First-principles data

crystal	space group	case	functional	remark	result	experiment
CsCl-type CuZr	-	[110] axis strained uniaxially by -0.5%	DFT (PBE)	-	electronic density of states near the Fermi level (within about 0.2 eV) 1.329 states/eV per atom; mean Fermi velocity ⟨v$_F$⟩ 3.047 10⁵ m/s	-
Al$_{10}$TaW	No. 149	[11-20] axis strained uniaxially by +1.2%	DFT (r2SCAN)	doubtful	electronic density of states near the Fermi level (within about 0.4 eV) 0.268 states/eV per atom	-
Sr2NiReO6	Fm-3m	-	DFT (PBE)	-	volume 12.6 Å^3/atom	Sr2NiReO6 (I4/m): volume = 12.17 Å³/atom (diffraction)
Ca$_4$OPSb	No. 63	ordered, space group Amm2, 78% unlike pairs	DFT (r2SCAN)	doubtful: it includes the strain energy of another functional's geometry	energy relative to the I4mm ordering 17.43 meV/atom	-
AlC$_4$SiTa$_6$	No. 187	-	LAK	-	calculated band-gap energy 0.00 eV	-
Mo$_4$N$_5$Y	No. 123	[001] axis strained uniaxially by +3%	PET-OMAD-S (machine-learned potential)	-	energy relative to the unstrained structure 6.643 meV/atom; tension-positive uniaxial stress 4.114 GPa	-
Ag$_2$Al$_9$Cu	No. 123	ε$_{biax}$ = +0.8% in the (001) plane	DFT (r2SCAN)	-	(001) out-of-plane strain -0.661 %	-
As$_3$Ga$_4$Sb	No. 156	-	DFT (r2SCAN)	-	volume 24.3 Å^3/atom	-
hexagonal Sb2Ge2Te5	P-3m1	-	vdW-DF-cx	doubtful: it includes the strain energy of another functional's geometry	formation energy from the elements -0.13 eV per atom	formation enthalpy = -96.16 kJ/mol (layered tetradymite-like, 298 K, silver-saturated, extrapolated from 455-505 K, EMF of galvanic cells)
AlC$_2$NbTi$_2$	No. 156	pressurized to 6 GPa	DFT (r2SCAN)	-	volume 12.5 Å^3/atom	-
Al4AsSb3	I-42m	-1.2% biaxial strain in the (001) plane	DFT (PBEsol)	doubtful	conduction-band effective mass 0.32 m₀	-
Ti3W3Al2C4	P3m1	-	PET-OMAD-S (machine-learned potential)	-	lowest ω$_{opt}$(Γ) (< 0 if imaginary) 54.69 cm-1	-
BiCoZr	No. 216	-	PET-OMat-S (machine-learned potential)	-	formation energy from the elements -0.42 eV per atom	-
CdHgSSe	R3m	+2.4% uniaxial strain along [0001], other dimensions held	DFT (LDA)	without LO-TO splitting	top zone-centre optical mode 252 cm-1	-
GeSi3	R3m	+1.5% biaxial strain in the (0001) plane	GFN1-xTB (tight binding)	-	energy relative to the unstrained structure 5.209 meV/atom; mean biaxial stress (tension positive) 2.401 GPa	-
MnS	R-3m	-	TASK	-	largest local magnetic moment (spin contribution) 4.346 Bohr magnetons	MnS (α, Fm-3m): ordered moment = 5 μB (for Mn, 4.2 K)
SrTiO3	P4mm	-	DFT (PBEsol)	-	lowest ω$_{opt}$(Γ) (< 0 if imaginary) -32.18 cm-1; ⟨ε$_∞$⟩ 6.259; orientationally averaged refractive index in the long-wavelength limit 2.502	SrTiO3 (cubic, Pm-3m): refractive index = 2.41 (mean index); SrTiO3 (perovskite, Pm-3m): electronic permittivity = 5.2
KYHg2Cl8	Cm	-	DFT (PBE)	-	conduction-band effective mass 0.85 m₀	-
CeB6	Pm-3m	-	DFT (PBEsol)	-	mass per unit volume 4.975 g/cm^3; average distance from each atom to its closest neighbor 1.819 Å; a-axis lattice constant 4.090 Å; ⟨d⟩ from the Ce site to its 24 NNs 3.004 Å	density = 4.87 g/cm³ (298 K), a = 4.138 Å (cubic)
rocksalt lanthanum monotelluride	No. 225	-	DFT (PBE)	-	volume 34.1 Å^3/atom	volume = 33.11 Å³/atom (diffraction)
copper indium oxide	No. 156	-	HSEsol	-	calculated band-gap energy 0.00 eV	-
Mo$_2$SSe$_3$	-	two-dimensional crystal	HSE06@PBE	doubtful	EA 3.27 eV	-
AgAl	No. 187	-	DFT (PBEsol)	without LO-TO splitting	top zone-centre optical mode 262 cm-1	-
CoIrMn$_2$	No. 12	-	PET-OMat-S (machine-learned potential)	not the ground state	formation energy from the elements -0.03 eV per atom	-
fcc cobalt	-	-	DFT (PBEsol)	-	volume 10.4 Å^3/atom	volume = 11.17 Å³/atom (diffraction)
W2Mo2GeSi7	P4mm	-	DFT (PBEsol)	-	electronic density of states near the Fermi level (within about 0.4 eV) 0.127 states/eV per atom	-
Br$_3$Cs$_2$I$_3$Pb$_2$	No. 25	-	DFT (PBEsol)	-	conduction-band effective mass 0.35 m₀	-
AgNaSe	No. 139	-	LAK	doubtful: the cell isn't fully relaxed	conduction-band effective mass 0.37 m₀	-
B1 gallium(III) nitride	-	-	PBE0	-	calculated band-gap energy 2.22 eV	GaN (hexagonal): band gap = 3.4 eV (298 K, direct, approximate)
AlCs$_2$H$_6$Na	No. 225	-	revPBE	-	formation energy from the elements -0.15 eV per atom	-
TiMo6	Fmmm	-	EAM (force field)	-	bulk modulus K 230 GPa	-
Ba$_2$O$_6$PbZr	No. 123	-	DFT (PBE)	-	conduction-band effective mass 0.20 m₀	-